CoMo2RuSi2 (No. 47), biaxially strained by +1.2% in the (001) plane; BLYP; density of states within about 0.2 eV of the Fermi level: 0.683 states/eV per atom
AlGaO6Sc2 (No. 187), biaxially strained by -0.75% in the (10-10) plane; PBEsol; computed band gap: 3.23 eV
caesium hexafluorohafnate (No. 225), under 5 GPa pressure; mBJ+SOC; mean electron mass: 5.19 m_e
titania (No. 137); PBE (remark: without LO-TO splitting); top optical phonon: 633 cm-1; vs measured: TiO2 (rutile, P42/mnm): highest zone-centre phonon 826 cm⁻¹ (Raman)
cubic perovskite potassium manganese trifluoride; PBEsol0 (remark: not the ground state); net moment: 1.00 μB/atom
ilmenite-type manganese metagermanate, under 5 GPa pressure; r2SCAN; lattice constant a: 4.983 Å; lattice constant c: 14.19 Å; density: 5.730 g/cm³; mean distance to the nearest neighbour: 1.905 Å; shortest distance from Mn to its first shell of neighbours: 2.066 Å; longest distance from Mn to its first shell of neighbours: 2.293 Å; vs measured: MnGeO3 (ilmenite, R-3): a = 5.015 Å (high-pressure phase); MnGeO3 (orthopyroxene (enstatite type), Pbca) at ambient pressure: density 4.777 g/cm³ (X-ray lattice constants)
BGaP2 (No. 156), biaxially strained by +1% in the (0001) plane; PBEsol; volume: 15.9 Å³/atom
cubic double perovskite AlO6SbSr2, under 15 GPa pressure; PBE; mean electron mass: 0.33 m_e
Al4TeSeS2 (P3m1), +1% biaxial strain in the (0001) plane; SevenNet-l3i5+D3(BJ) (machine-learned potential); volume: 25.1 Å³/atom
AlRu2W (No. 123); PBEsol; density of states within about 0.2 eV of the Fermi level: 0.578 states/eV per atom; mean Fermi velocity: 4.831 10⁵ m/s
BiRuO3 (R3c), +1% biaxial strain in the (11-20) plane; PBE; computed band gap: 0.00 eV
orthorhombic magnesium silicon nitride (No. 33), biaxially strained by +2% in the (010) plane; HSE06+D4; computed smallest direct gap: 5.644 eV; vs measured: MgSiN2 (Pna21): smallest direct gap 6.35 eV (film, optical transmittance)
ReMoS4, sheet; PBEsol; energy of formation: -0.67 eV/atom
ScInO3 (Cm); MACE-MPA-0 (machine-learned potential); shear modulus (Hill average): 40.19 GPa; Young's modulus (Hill average): 109.8 GPa; Poisson's ratio (Hill average): 0.365; longitudinal speed of sound in a polycrystal: 5.974 km/s; transverse speed of sound in a polycrystal: 2.750 km/s; elastic Debye temperature: 392.5 K
CuAlCl4 (P2/m), -2.4% uniaxial strain along [100]; PBE+D3(BJ); mean electron mass: 0.46 m_e
B4Rh5 (No. 194), under 20 GPa pressure; r2SCAN; change in volume: -6.208 %
gallium(II) telluride, 2D sheet, +6% in-plane uniaxial strain perpendicular to the shortest lattice vector, other dimensions fixed; PW91; ionization energy: 5.32 eV
WN2 (P-6m2), +1% uniaxial strain along [1-100]; PBE; energy relative to the unstrained cell: 1.432 meV/atom; uniaxial stress, positive in tension: 4.919 GPa
IrOTe (No. 156); rev-vdW-DF2; volume: 16.9 Å³/atom
MoSeTe (No. 187), +2% biaxial strain in (0001), no Poisson relaxation; GW (G0W0@PBE) (remark: doubtful); computed band gap: 0.64 eV
sodium ferrite (No. 12); PBEsol; lattice constant a: 5.337 Å; lattice constant b: 2.945 Å; lattice constant c: 5.588 Å; density: 4.433 g/cm³; mean distance to the nearest neighbour: 2.086 Å; β of the conventional cell: 109.0 °; vs measured: NaFeO2 (phase not stated): density 4.05 g/cm³
C3SiSn (No. 160), under 4 GPa pressure; LDA; volume: 11.3 Å³/atom
Cd4S3Te (Cm); AM05; mean electron mass: 0.10 m_e
tetragonal PbTiO3 (P4mm), +2% biaxial strain in the (001) plane; PBE0; computed band gap: 3.57 eV